DFT results

crystal	symmetry	theory	remark	heat of formation [eV per atom]	measured
MoSi2-type Hf2Cu	I4/mmm	r²SCAN+D3	-	-0.1	-
antimony telluride iodide	C2/m, #12	r²SCANh	-	-0.3	formation enthalpy = -55.9 kJ/mol, or -0.193 eV per atom (at 298 K, by electromotive force measurements)
LaIr3	R-3m, #166	revPBE+D3	-	-0.4	-
Cs2Hg3I8	Cm, #8	vdW-DF-cx	-	-0.7	-
calcium diiodide	P-3m1, #164	AM05	it relaxed far from the starting structure	-1.6	formation enthalpy = -127.8 kcal/mol
AlB2-type LuB2	P6/mmm	optB86b-vdW	-	-0.7	-
beta-HfB2O5	-	vdW-DF3-opt2	-	-3.0	-
Fe2MnGa	Fm-3m, #225	OFR2	-	-0.1	-
zero-dimensional perovskite Cs4PbBr6	R-3c	revTPSS	-	-1.7	-
1T-vanadous chloride	-	DFT (PBE)	-	-1.2	formation enthalpy = -462 kJ/mol
312 MAX phase Ti3GeC2	-	revPBE	-	-0.8	-
europium orthophosphate	P2_1/c, #14	revPBE+D3	-	-2.7	formation enthalpy = -1870 kJ/mol (powder, 298 K, oxide melt solution calorimetry)
Sr2CdGe2OS6	P-42_1m, #113	vdW-DF2	-	-1.3	-
D03 Fe3Ga	Fm-3m	PBE+D3	-	-0.1	-
Ga4SnS7	Pc, #7	r²SCAN+rVV10, corrected for spin-orbit coupling	-	-0.8	-
magnesium monoxide	Fm-3m, #225	PBE0	-	-2.8	formation enthalpy = -601.7 kJ/mol (periclase, 298 K, coarse crystals)